Simulation summary

According to DFT (PBE), orthorhombic RhGe has an average volume per atom of 15.5 Å³/atom. Experimentally, it has a volume of 15.01 Å³/atom (diffraction).

According to BEEF-vdW, inyoite (CaB₃O₃(OH)₅·4H₂O) has a calculated energy gap of 4.85 eV.

According to optB86b-vdW, V₂CAs MAX phase has a magnetic moment of 0.00 Bohr magnetons per atom.

According to vdW-DF-cx, defect chalcopyrite ZnGa₂S₄ has a ΔEf of -0.77 eV per atom.

At the PBE0 level, FeSiO3 [Pbca] shows a calculated energy gap of 4.05 eV.

At the r²SCAN0 level, hexagonal Ba₄Ge₃S₉Cl₂ [P6₃] shows an a of 9.874 Å and a c-axis length of 12.141 Å. Experiment gives Ba4Ge3S9Cl2 (P63) a = 9.82, c = 12.054 Å (hexagonal).

According to RPBE, cubic K₄Si₂₃ [Pm3̄n] has a speed of sound for longitudinal waves of 7.53 km s⁻¹, a transverse sound velocity of 4.63 km s⁻¹ and a Debye characteristic temperature of 551 K. As measured, it has a Debye temperature of 577 K (type-I clathrate).

At the r²SCAN+rVV10, corrected for spin-orbit coupling level, Ta5Ge3 [I4/mcm] shows a ΔEf of -0.45 eV per atom.